First-principles data

Task: estimate the PBEsol result for ordered Au2Sn0.5Si0.5S3 in Cm, monoclinic (remark: doubtful).
Answer: mean electronic relative permittivity 7.039 and long-wavelength refractive index (mean over directions) 2.653

Q: What does optB88-vdW give for Ti3Ru2Ir in P4/mmm, tetragonal?
A: The theoretical band gap is 0.00 eV.

Task: estimate the PBEsol result for Rb2AuCl in Cmcm, orthorhombic (-2.4% axial strain in the [010] direction).
Answer: lowest optical phonon at the zone centre (negative if imaginary) 22.75 cm⁻¹

Q: What does HSE06 give for BaLaNO in R3m (+1% biaxial strain in the (10-10) plane)?
A: The theoretical smallest direct gap is 2.051 eV, the energy relative to the unstrained cell is 1.321 meV/atom and the mean in-plane stress, positive in tension is 1.175 GPa.

Q: What does GFN1-xTB (tight binding) give for ordered AlP0.25As0.75 in P3m1, trigonal?
A: The volume is 21.5 Å³ per atom.

Q: What does r2SCAN+rVV10 give for RbAg2AuS2 in C2/m, monoclinic (under biaxial strain of +1.6% in the (010) plane)?
A: The energy relative to the unstrained cell is 1.147 meV/atom and the mean in-plane stress, positive in tension is 0.426 GPa.

Task: estimate the PBEsol result for ordered ZnGe0.5Si0.5P2 in I-4, tetragonal (remark: doubtful).
Answer: static dielectric constant 13.2

Q: What does r2SCAN give for ordered Mg0.25Zn0.75S in Pm, monoclinic?
A: The static dielectric constant is 8.0.

Q: What does PBEsol give for K2CaZrS4 in P2/m, monoclinic?
A: The transverse speed of sound in a polycrystal is 3.172 km/s and the elastic Debye temperature is 362.8 K.

Q: What does rVV10 give for ScInS3 in P21/m (-0.75% uniaxial strain along [010])?
A: The lowest optical phonon at the zone centre (negative if imaginary) is 29.19 cm⁻¹.

Task: estimate the HSE12 result for HfTiN2O in I4mm, tetragonal (+1.6% (110) biaxial strain, out-of-plane dimension fixed).
Answer: theoretical band gap 2.48 eV

Task: estimate the r2SCAN result for Al2B2AsP3 in Pm, monoclinic.
Answer: lowest optical phonon at the zone centre (negative if imaginary) 113.0 cm⁻¹

Q: What does HSE06 give for L12 Pt3Ga in Pm-3m, cubic?
A: The lowest optical phonon at the zone centre (negative if imaginary) is 99.81 cm⁻¹.

Q: What does PBEsol give for Y4PbGe7 in Cm, monoclinic?
A: The theoretical band gap is 0.00 eV.

Task: estimate the MS-PBEl result for Ga2O in P63mc, hexagonal.
Answer: density of states within about 0.2 eV of the Fermi level 0.133 states/eV per atom

Q: What does LDA give for Ga2InB2P5 in Cm, monoclinic?
A: The volume is 16.8 Å³ per atom.

Task: estimate the OFR2 result for Y2CuAu in Fm-3m, cubic.
Answer: volume 21.5 Å³ per atom

Task: estimate the r2SCAN result for CuAsN2 in I-42d.
Answer: lowest optical phonon at the zone centre (negative if imaginary) 99.82 cm⁻¹, mean lattice thermal conductivity at 300 K 6.336 W/(m K), lattice thermal conductivity across the c axis at 300 K 5.549 W/(m K), lattice thermal conductivity along the c axis at 300 K 7.909 W/(m K) and mean lattice thermal conductivity at 300 K with a single isotope of each element 6.377 W/(m K)

Q: What does r2SCAN give for ZnMoN2 in P63mc, hexagonal?
A: The volume is 10.5 Å³ per atom.

Q: What does TASK give for Ga2AlAsSeS2 in Cm, monoclinic?
A: The electron effective mass is 0.23 electron masses.

Task: estimate the TASK result for Ga4PAsSb2 in Amm2.
Answer: hole mass (harmonic mean over directions) 0.125 m_e

Task: estimate the HISS result for NiCo in Pm-3m, cubic.
Answer: density of states within about 0.2 eV of the Fermi level 0.600 states/eV per atom, spin polarisation near the Fermi level -61.59 % and largest spin moment on one atom 2.137 μB
Experiment gives NiCo (Fm-3m) an ordered moment of 1.8 μB (for Co, neutron diffraction).

Q: What does r2SCAN give for PtPdIn in C2/m (+1.8% shear strain between [010] and [001])?
A: The lowest optical phonon at the zone centre (negative if imaginary) is 69.05 cm⁻¹.

Q: What does PET-OMat-S (machine-learned potential) give for Ga2AlNAs2 in I-4m2, tetragonal (under 10 GPa)?
A: The volume is 17.3 Å³ per atom.

Task: estimate the PET-OMAD-S (machine-learned potential) result for SrAg2Se2 in P-3m1, trigonal.
Answer: lowest optical phonon at the zone centre (negative if imaginary) 49.77 cm⁻¹

Q: What does MACE-MPA-0 (machine-learned potential) give for BaIn2O4 in Fd-3m (at 3 GPa)?
A: The volume is 16.5 Å³ per atom.
In experiments on BaIn2O4 (P21/c) at ambient pressure, the volume is 14.68 Å³/atom (diffraction).

Q: What does r2SCAN give for Rh in P63/mmc, hexagonal?
A: The bulk modulus is 283 GPa.
Measurements on Rh (fcc, Fm-3m) find a bulk modulus of 280 GPa (298 K, annealed).

Task: estimate the HSE06+D3(BJ) result for PtSSe in R-3m, rhombohedral ([1-100], [0001] shear strain component = +5.4%).
Answer: theoretical band gap 0.20 eV

Q: What does HSE06 give for ordered RhIn0.2Al0.8 in P4/mmm, tetragonal (remark: without LO-TO splitting)?
A: The highest zone-center phonon is 414 cm⁻¹.

Task: estimate the WC result for Ti2CSb in R-3m, rhombohedral (remark: doubtful: it includes the strain energy of another functional's geometry).
Answer: formation energy -0.74 eV per atom

Q: What does optB86b-vdW give for RuCu in P4/nmm, tetragonal?
A: The formation energy is 0.16 eV per atom.

Q: What does PBEsol give for Mg3BN3 in P4/mmm, tetragonal (under biaxial strain of +3% in the (001) plane)?
A: The volume is 11.2 Å³ per atom.
Measurements on unstrained Mg3BN3 (P63/mmc) find a volume of 12.46 Å³/atom (diffraction).